Calculated properties

[hybrid DFT (HSE06)] Ir₂SrGe₂ (space group I4/mmm) (remark: doubtful: it includes the strain energy of another functional's geometry): formation energy = -0.76 eV/atom
[MACE-MPA-0 (machine-learned potential)] Ti₂UO₆ (space group C2/m): formation energy = -3.28 eV/atom; vs lab value: formation enthalpy -2978 kJ/mol (for the composition U₀.₉₇Ti₂.₀₃O₆, at 298 K, by oxide melt solution calorimetry)
[optB88-vdW] AuHS (space group Aem2), sheet, 1-layer (remark: doubtful: it includes the strain energy of another functional's geometry): formation energy = -0.08 eV/atom
[DFT (r2SCAN)] Y2Ir4RhB4 (space group Fmmm): formation energy = -0.82 eV/atom